First-principles data

According to r2SCAN+rVV10, a (112) slab of CaRhIn [Pnma] has a specific surface energy of 1.16 J m⁻².
According to HSE, Ag2MgSiSe4 [Pc] (carriers: holes) has a mh* in the lightest direction (HSE06) of 1.03 m₀, a HSE06-calculated hole mass mh along the highest-mass direction of 2.10 m₀, an assured DOS mass md* for holes from HSE06 of 1.08 m₀, a HSE06 hole complexity factor of 1.3, an assured hole Fermi surface complexity factor (HSE06) of 0.8 and a min[E_VB1(k) − E_VB2(k)] for the top two valence bands near the VBM (HSE06) of 0.04 eV.
At the r²SCAN level, AgO [P21/c] shows a cell volume per atom of 13.5 Å^3/atom. In the lab, AgO (P21/c) shows a volume of 13.33 Å³/atom (diffraction).
According to r²SCAN, CuAlCr4S8 [F-43m] has a shear modulus of elasticity of 48 GPa and a Young's modulus E of 123 GPa.
According to r²SCAN, LiPdCd3 [Cmcm] has a formation energy per atom of -0.34 eV atom⁻¹.
According to r2SCAN+rVV10, a (101) slab of LaAuSb2 [P4/nmm] has a work function Φ of 4.29 eV.
According to r²SCAN, FeVTe2 [P-3m1] has a bulk modulus B0 of 63 GPa.
According to a fit to the RPA's screening (on r2SCAN's bands), BaHf(BO3)2 [R-3c] has an inverse range of the dielectric screening of 1.40 Å⁻¹.
According to r²SCAN, Zr3O [R-3c] has a formation energy per atom of -1.52 eV atom⁻¹.
According to rev-vdW-DF2, ZrGeTe4 [Cmc2_1] has a magnetization M of 0.00 μB per atom.
At the r²SCAN level, a (111) slab of Cu2CdSiTeSe3 [Cm] shows a specific surface energy of 0.39 J m⁻².
According to r2SCAN+rVV10, ZnGeSbAs [Cc] has a magnetization M of 0.00 μB per atom.
At the r2SCAN+D4 level, 1T-NiTe2 [P-3m1] shows an exfoliation energy per unit area of 33.2 meV/Å^2 and an exfoliation energy without dispersion correction of 16.53 meV/Å^2.
According to r²SCAN, HfOsSi [Ima2] has a magnetization M of 0.00 μB per atom.
At the HSE level, Sr3Ga3Ge2NbO14 [P321] shows a cell volume per atom of 13.6 Å^3/atom.
According to r²SCAN, CaAg2Zn9 [I4_1/amd] has a lowest energy change on exchanging the positions of two dissimilar atoms of -0.27 eV.